DFT results

Crystal & Symmetry & lab value & Method & Result \\
\hline
Ba$_{2}$In$_{2}$O$_{5}$ & #25 & Ba2In2O5 (Ima2): optical gap 2.94 eV (at an unstated temperature, by diffuse reflectance spectroscopy, on a polycrystal) & HSE & computed minimum direct band gap 2.86 eV; computed band gap in the presence of spin-orbit coupling 1.66 eV \\
Sc$_{4}$SbTe$_{3}$ & #139 & - & r2SCAN+rVV10 & N_3d(E$_{F}$) of Sc in states/(eV·Sc atom) 1.01; N_5s(E$_{F}$) of Sb in states/(eV·Sb atom) 0.004; N_5p(E$_{F}$) of Sb in states/(eV·Sb atom) 0.069; N_5s(E$_{F}$) of Te in states/(eV·Te atom) 0.006; N_5p(E$_{F}$) of Te in states/(eV·Te atom) 0.058 \\
TiNb$_{2}$B$_{4}$ & #71 & - & r²SCAN & N_3d(E$_{F}$) of Ti in states/(eV·Ti atom) 0.32; N_4d(E$_{F}$) of Nb in states/(eV·Nb atom) 0.36; N_2p(E$_{F}$) of B in states/(eV·B atom) 0.047 \\
C8H14N4O4 & P-1 & - & r2SCAN+rVV10 & shortest H–O bond length 0.98 Å; shortest H–N bond length 1.01 Å; shortest C–H bond length 1.08 Å; shortest C–O bond length 1.23 Å; shortest C–N bond length 1.32 Å \\
ScTa$_{3}$Ru$_{4}$ & #47 & - & r²SCAN & ΔH$_{f}$ -0.51 eV atom⁻¹ \\
TaTe2Br6 & P-1 & - & r2SCAN+rVV10 & electric field gradient V$_{zz}$ at Ta -6.11 ×10²¹ V/m²; EFG asymmetry parameter η at the Ta site 0.22; Ta quadrupolar coupling magnitude 468 MHz; max. NQR freq. (Ta) 99.9 MHz \\
C$_{3}$H$_{9}$N$_{9}$O$_{2}$ & #4 & - & HSE & computed bandgap 4.45 eV \\
Ca$_{3}$Rh & #62 & - & r²SCAN & mean atomic volume 29.6 Å^3/atom \\
orthorhombic CeNa$_5$Se$_4$ & Immm, orthorhombic & - & r2SCAN+rVV10 & CBM effective mass 21.00 m_e \\
Nb$_{3}$CrRu$_{2}$ & #65 & - & r²SCAN & mean net atomic charge of Nb from Bader analysis 0.91 e; mean net atomic charge of Cr from Bader analysis -0.21 e; mean net atomic charge of Ru from Bader analysis -1.26 e \\
LiCd$_{2}$AlTe$_{4}$ & #82 & - & r2SCAN+rVV10 & ΔE(VB1–VB2) 0.00 eV \\
CoIr7 & Fm-3m & - & r2SCAN + SOC & Co orbital magnetic moment (spin quantization axis along a) 0.070 Bohr magnetons \\